Calculated properties

Calculations on RbInCrSe3 [C2/m] with r2SCAN+rVV10 yield a calculated least direct gap of 1.49 eV. With r²SCAN, we obtain for CaFe₂Se₄ [Cccm, no. 66] a calculated least direct gap of 1.06 eV. Calculations on KAgTe [P4/nmm, no. 129] with HSEsol yield a calculated least direct gap of 1.54 eV, a density of 5.14 g/cm³ and an energy above competing phases of 17 meV/atom. Calculations on Na₂CuTaSe₄ [Fddd, no. 70] with HSE06 yield a calculated least direct gap of 2.61 eV and a density of 4.63 g/cm³. Calculations on LiCuMnSe2 [I-4] with r²SCAN yield a calculated least direct gap of 1.65 eV. Calculations on ZnGeF₆ [Pnn2, no. 34] with HSE06 yield a calculated least direct gap of 7.50 eV, a density of 3.88 g/cm³ and an energy above competing phases of 37 meV/atom. With HSEsol, we obtain for Ba₂SnBr₃Cl₃ [P2₁2₁2₁, no. 19] a calculated least direct gap of 4.44 eV, a density of 4.61 g/cm³ and an energy above competing phases of 19 meV/atom. With HSE06, we obtain for Ra2SrMoO6 [P63mc] a calculated least direct gap of 3.91 eV. Calculations on NaAgS [C2/m] with HSE06 yield a calculated least direct gap of 1.51 eV. With r2SCAN+U, we obtain for Mn₆Ge₁₁O₂₈ [P1̄, no. 2] a calculated least direct gap of 2.30 eV. Calculations on Ir2MoO6 [P312] with HSE06 yield a calculated least direct gap of 1.38 eV. With r²SCAN, we obtain for MgSiO₃ [Cc, no. 9] a calculated least direct gap of 5.17 eV. As measured, MgSiO3 (enstatite, Pbca) has a band gap of 8.8 eV (300 K, normal-incidence specular reflectance). Calculations on Bi₂HgO₂Se₂ [P4̄m2, no. 115] with HSE06+D3 yield a calculated least direct gap of 1.95 eV, a density of 9.63 g/cm³ and an energy above competing phases of 21 meV/atom. Calculations on LuBiTa2O8 [P2] with HSE06 yield a calculated least direct gap of 4.49 eV. With HSE06, we obtain for RbCaCoH₆ [F4̄3m, no. 216] a calculated least direct gap of 4.30 eV. Calculations on Al₂SnTe₄ [C2/c, no. 15] with HSE06 yield a calculated least direct gap of 2.01 eV. Calculations on V2O3 [C2/m] with r2SCAN+U yield a calculated least direct gap of 0.65 eV. In experiments on V2O3 (C2/c), the band gap is 0.6 eV (at an unstated temperature). Calculations on KNaV₂O₆ [C2/c, no. 15] with r2SCAN+U yield a calculated least direct gap of 3.68 eV. Calculations on Li₄WO₅ [I4/m, no. 87] with r²SCAN yield a calculated least direct gap of 3.12 eV. Experimentally, Li4WO5 (P-1) has a band gap of 4.12 eV (powder, UV-Vis diffuse reflectance). With HSE06, we obtain for TlYTe₂ [I4/mcm, no. 140] a calculated least direct gap of 1.72 eV. Calculations on TlLuO₂ [R3̄m, no. 166] with r2SCAN+rVV10 yield a calculated least direct gap of 2.06 eV. With HSEsol, we obtain for Sr2ThSe4 [Cmmm] a calculated least direct gap of 3.15 eV, a density of 5.09 g/cm³ and an energy above competing phases of 62 meV/atom. With HSE06, we obtain for chalcopyrite CuAlSe₂ [I4̄2d, no. 122] a calculated least direct gap of 2.33 eV. Experimentally, it has a band gap of 2.7 eV (chalcopyrite, 298 K). Calculations on Cs₂Pb₂O₅ [C2/m, no. 12] with r²SCAN yield a calculated least direct gap of 0.73 eV.